Computed values

Measurements on Tl2Te3 (C2/c) find a band gap of 0.7 eV (single crystal, conductivity and Hall effect). Calculations on monoclinic Tl2Te3 in Cc (cell and ions relaxed in r2SCAN+rVV10) with G0W0 and the Wannier-Mott model, for the lowest exciton, which may be dark or indirect (remark: estimated for the indirect exciton, with the direct one at 1.11 eV, and with the binding by the Wannier–Mott model) yield a computed optical gap of 0.73 eV.

With r2SCAN with independent particles and HSE06's gap, where absorption reaches 1 per μm, we obtain for monoclinic Pb3Bi(PO4)3 in Cc (r2SCAN-optimized structure) a computed optical gap of 5.14 eV.